crystal  space group  case  lab value  functional  remark  result
RhBiSb  P2$_1$/c, monoclinic  (001) surface plane  -  r2SCAN  -  work function 4.46 eV
LiCuP$_2$N$_4$  P222$_1$, orthorhombic  -  -  r2SCAN  -  shear modulus 111 GPa; Young's modulus 278 GPa
Ni$_5$Pt$_3$  P3m1, trigonal  -  -  PBEsol  -  bulk modulus 247 GPa
CdSiP$_2$ chalcopyrite  -  -  smallest direct gap 2.75 eV (chalcopyrite, 300 K, electroreflectance), band gap 2.2 eV  HSE06  -  calculated least direct gap 1.98 eV; calculated band gap with spin-orbit coupling 1.98 eV
Sn$_2$Se$_3$S  C2, monoclinic  -  -  HSE06  -  calculated least direct gap 2.15 eV
Ca$_2$AsN$_3$  Cmc2$_1$, orthorhombic  -  -  r2SCAN  -  shear modulus 50 GPa; Young's modulus 131 GPa
HoBeSi  P-6m2, hexagonal  -  -  r2SCAN  -  logarithmic mean energy of the phonons that couple in r2SCAN 27.6 meV; product of λ and the phonons' mean square energy in r2SCAN 410 meV²
SnP$_2$N$_4$  Cmm2, orthorhombic  (100) surface plane  -  r2SCAN+rVV10  may be polar  surface energy 1.59 J/m2
CdZnO$_2$  R-3m, rhombohedral  -  -  the study of doping limits (r2SCAN, against HSE06's band edges)  -  n-type doping limit below the conduction-band bottom -1.17 eV; p-type doping limit above the valence-band top 0.70 eV
Si3O3N2  Ima2  -  -  r2SCAN  -  volume 12.1 Å³/atom
Bi$_3$B$_4$Br$_5$  R3, rhombohedral  (4-1-32) surface plane  -  r2SCAN+rVV10  perhaps lowered by a distortion  surface energy 0.26 J/m2
La$_3$GaC  Pnma, orthorhombic  (100) surface plane  -  PBEsol  -  work function 2.19 eV
La$_3$Mo$_2$N$_6$  I4/mmm, tetragonal  (001) surface plane  -  r2SCAN  -  surface energy 1.10 J/m2
ZnV7O17  P2  -  -  r2SCAN+U  -  density 3.13 g/cm³; energy above competing phases 18 meV/atom
Ba$_2$Zr$_2$Al$_7$  P-3m1, trigonal  -  -  r2SCAN  -  formation energy -0.35 eV/atom
Ni$_3$VW$_2$O$_{12}$  P2/c, monoclinic  -  -  r2SCAN  -  volume 10.1 Å³/atom
BeO  P6$_3$/mmc, hexagonal  -  BeO (bromellite, P63mc): formation enthalpy -145.7 kcal/mol  r2SCAN+rVV10  -  formation energy -2.88 eV/atom
K$_3$NaZn$_{12}$O$_{14}$  Pm, monoclinic  -  -  HSE06  -  calculated band gap 2.47 eV
PrC16Br2  Imma, #74  -  -  r2SCAN+rVV10  -  shear modulus 62 GPa; Young's modulus 149 GPa
LaGaTe$_2$  P2$_1$/m, monoclinic  -  -  an optimally tuned hybrid (PBE-based, with a spin-orbit correction)  -  calculated excess of the least direct gap over the band gap, by the optimally tuned hybrid 0.05 eV
Y$_2$AlSi  P2$_1$/m, monoclinic  -  -  r2SCAN  -  formation energy -0.73 eV/atom
GePH$_4$Cl$_3$  R3m, rhombohedral  -  -  r2SCAN+rVV10  -  volume 18.0 Å³/atom
In8Ga16AsN23  Pm  -  -  HSE06  -  calculated band gap with spin-orbit coupling 1.70 eV; density 6.50 g/cm³; energy above competing phases 93 meV/atom
Mn8Fe8Si15  P1  no spin  -  r2SCAN  -  density 6.31 g/cm³; cohesive energy 4.42 eV/atom; states at Fermi level 0.915 per eV per atom
LaTiSbO6  P312  -  -  HSE06, of the electrons alone, at long wavelengths  -  refractive index 1.985; birefringence 0.147
Tl8Al4Si2Te3Se11  P1  -  -  HSE06  -  calculated band gap 2.23 eV
CaBe$_{11}$Se$_{12}$  P-31m, trigonal  -  -  HSE06  -  magnetic moment 0.00 μB/atom
BCT-ZnO  -  (100) surface plane  ZnO (P63mc): ionisation energy 7.3 eV (n-type, depends on adsorbed gases)  r2SCAN  -  ionization potential 5.77 eV
Fe$_6$Sb$_6$O$_{17}$  P-4, tetragonal  -  -  r2SCAN+U  -  magnetic moment 0.00 μB/atom
Ag$_3$Pt$_3$O$_8$  P4$_1$2$_1$2, tetragonal  -  -  r2SCAN  the magnetic order is undecided  magnetic moment 0.07 μB/atom
chalcopyrite AgAlS$_2$  I-42d, tetragonal  -  band gap 3.13 eV (chalcopyrite)  QSGW  -  calculated band gap 4.15 eV
MgMnO$_4$  P-1, triclinic  (001) surface plane  -  r2SCAN  -  work function 6.75 eV